Simulation summary

Q: What does HSE06+D3 give for C10H10O2S2 in C2/c, No. 15 (biaxially strained by -1.5% in the (010) plane)?
A: The atomic volume is 10.4 Å^3/atom.
Measurements on unstrained C10H10O2S2 (C2/c) find a volume of 10.54 Å³/atom (153 K, diffraction).

Q: What does r²SCAN give for RbPbBr3 in Pnma?
A: The atomic volume is 36.0 Å^3/atom.